Cu2SnTe3 (Imm2) (+1.5% biaxial strain in the (010) plane, other dimensions held) was studied in DFT-r2SCAN, where its mean density of states in a window of roughly ±0.2 eV centred on E<sub>F</sub> equals 0.111 states/eV per atom, its E<sub>strain</sub> equals 4.714 meV/atom and its mean biaxial stress (tension positive) equals 1.684 GPa.

Within TASK, B2 RuAl (Pm-3m, no. 221) (-1.6% isotropic strain within the (110) plane) is found to have a mean density of states in a window of roughly ±0.2 eV centred on E<sub>F</sub> of 0.680 states/eV per atom and an average Fermi velocity of 6.376 10⁵ m/s.

NbMo2Se4Te2 (P-6m2) (+0.8% uniaxial strain along [11-20]) was studied in TM, where its mean density of states in a window of roughly ±0.2 eV centred on E<sub>F</sub> equals 0.396 states/eV per atom, its spin polarization around the Fermi energy equals -1.95 % and its highest spin moment of any atom equals 0.270 μ_B.

FeGe<sub>2</sub> (C2/m, no. 12) was studied in DFT-PBEsol, where its mean density of states in a window of roughly ±0.2 eV centred on E<sub>F</sub> equals 0.419 states/eV per atom, its spin polarization around the Fermi energy equals 26.50 %, its Hill-averaged shear modulus G<sub>H</sub> equals 83.22 GPa, its VRH-averaged elastic modulus E equals 209.3 GPa, its highest spin moment of any atom equals 0.437 μ_B and its isotropic Poisson ratio (VRH) equals 0.258. When FeGe2 (I4/mcm) is measured, the ordered moment is 1.2 μB (for Fe).